DFT results

LaZrNO2 (I212121)
functional: DFT (PBEsol)
volume: 14 Å³/atom

TeSe2 (P-3m1, No. 164)
functional: DFT-LDA
remark: doubtful: it includes the strain energy of another functional's geometry
energy relative to the P41212 structure: -172.0 meV/atom

Y2Zn2Tl (P4/mbm)
functional: HSE06 hybrid DFT
volume: 23 Å³/atom

Mg2SiO4 (P-3m1, No. 164), under biaxial strain of -0.8% in the (0001) plane
functional: r2SCAN meta-GGA
calculated smallest direct gap: 5.715 eV
lab value: unstrained Mg2SiO4 (forsterite, Pnma): band gap = 8.7 eV (300 K, normal-incidence specular reflectance)

HfZr4Se5Te5 (P3m1), +1.5% uniaxial strain along [1-100]
functional: rev-vdW-DF2
density of states within about 0.4 eV of the Fermi level: 0.290 states/eV per atom
energy relative to the unstrained cell: 1.437 meV/atom
uniaxial stress, positive in tension: 1.137 GPa

tetragonal SrTiO3 (I4/mcm, No. 140), under biaxial strain of +1.5% in the (110) plane
functional: r2SCAN meta-GGA
volume: 12 Å³/atom
lab value: unstrained SrTiO3 (I4/mcm): volume = 11.84 Å³/atom (diffraction)

ZnGaAlSe3Te (P1, No. 1)
functional: N12
hole mass (harmonic mean over directions): 0.331 m_e

chalcopyrite AgAlSe2 (I-42d, No. 122), uniaxial strain ε = +0.5% along [001]
functional: WC
energy relative to the unstrained cell: 0.054 meV/atom
uniaxial stress, positive in tension: 0.147 GPa

PbGe3Te4 (Cm, No. 8)
functional: r2SCANh
calculated band gap: 1.1 eV

tetragonal perovskite KMnF3 (I4/mcm, No. 140), uniaxial strain ε = -3% along [001]
functional: DFT (PBEsol)
remark: not the ground state
largest spin moment on one atom: 4.559 μB
magnetocrystalline anisotropy (positive for an easy axis): 0.002 meV/atom
magnetocrystalline anisotropy per volume (positive for an easy axis): 0.026 MJ/m³
orbital moment of the most magnetic element: 0.000 μB
energy relative to the unstrained cell: 4.390 meV/atom
uniaxial stress, positive in tension: -3.185 GPa
lab value: unstrained KMnF3 (Pnma): ordered moment = 4.8 μB (for Mn, 10 K, neutron powder diffraction)

MnCoSn (I4mm, No. 107)
functional: HISS
remark: doubtful
lowest optical phonon at the zone centre (negative if imaginary): 113.7 cm⁻¹

Co2Pt2Ni3 (Cm, No. 8)
functional: SevenNet-l3i5 (machine-learned potential)
lowest optical phonon at the zone centre (negative if imaginary): 90.43 cm⁻¹

Li2HfSSe2 (C2/m, No. 12)
functional: r2SCAN meta-GGA
median energy of the optical transitions: 5.313 eV

Ti5Cu3Ru2 (P3m1, No. 156), keeping the Ti5Cu3Al2 lattice
functional: DFT (PBEsol)
density of states within about 0.2 eV of the Fermi level: 1.093 states/eV per atom

NbNi5 (C2/m, No. 12)
functional: r2SCAN meta-GGA
volume: 12 Å³/atom

AgScSe2 (P3m1, No. 156)
functional: r2SCAN meta-GGA
volume: 24 Å³/atom